C40 chromium disilicide, Mo$_\text{Cr}$, site fraction 1/9; BLYP; computed largest energy gap near the Fermi level 0.337 eV; computed electronic gap between occupied and empty levels 0.337 eV [experiment: undoped CrSi2 (P6222): band gap 0.3 eV (approximate value)]
orthorhombic MgMoO$_4$ (magnesium molybdate) (space group #63); DSH; computed largest energy gap near the Fermi level 7.534 eV; computed electronic gap between occupied and empty levels 7.534 eV [experiment: MgMoO4 (C2/m): optical gap 4.97 eV (the energy at which the edge's Urbach tails converge, from 100 to 500 K, by optical absorption, on a single crystal)]
monoclinic Rb$_2$CdZn$_2$O$_4$ (space group #12), neutral H$_\text{i}$, 36-atom host supercell; r²SCAN+D3(BJ)-ATM; computed largest energy gap near the Fermi level 1.734 eV; computed electronic gap between occupied and empty levels 0.000 eV
Bi2Ge3O9 (space group P63/m); MN15-L; computed largest energy gap near the Fermi level 3.727 eV; computed electronic gap between occupied and empty levels 3.727 eV
monoclinic SrTiF$_5$ (space group #15), Zr$_\text{Ti}$, site fraction 1/4; r²SCAN+rVV10; computed largest energy gap near the Fermi level 4.832 eV; computed electronic gap between occupied and empty levels 0.000 eV
trigonal RbLiCrO$_4$ (space group #159); HSE06; computed largest energy gap near the Fermi level 4.435 eV; computed electronic gap between occupied and empty levels 4.435 eV
CsC (space group P31m), neutral Cs vacancy (site 1 of 2), 36-atom cell; HSE06; computed largest energy gap near the Fermi level 3.760 eV; total spin moment m$_s$ of the cell 1 μB; highest spin magnetic moment among all atomic sites 0.049 μB
orthorhombic HgZnSe$_2$ (space group #31); HSE06; computed largest energy gap near the Fermi level 0.890 eV; computed electronic gap between occupied and empty levels 0.890 eV
marrite (AgPbAsS$_3$); HSE06; computed largest energy gap near the Fermi level 2.090 eV; computed electronic gap between occupied and empty levels 2.090 eV
orthorhombic As$_2$S$_5$ (diarsenic pentasulfide) (space group #43), Cl$_\text{S}$ (next to 2 As), site fraction 1/30; HSE06 (remark: doubtful); computed largest energy gap near the Fermi level 1.770 eV [experiment: undoped As2S5 (amorphous): optical gap 2.2 eV (optical absorption edge)]
rhombohedral NaBiTi$_2$O$_6$ (BNT) (space group #146), neutral Vac$_\text{Na}$, 40-atom host supercell; r²SCAN; computed largest energy gap near the Fermi level 2.405 eV; computed electronic gap between occupied and empty levels 0.393 eV [experiment: undoped Bi0.5Na0.5TiO3 (rhombohedral perovskite, R3c): band gap 3.3 eV]
cubic Mg$_6$MnO$_8$ (space group #225); DD-RSH-CAM; computed largest energy gap near the Fermi level 5.752 eV; computed electronic gap between occupied and empty levels 5.752 eV; highest spin magnetic moment among all atomic sites 3.032 μB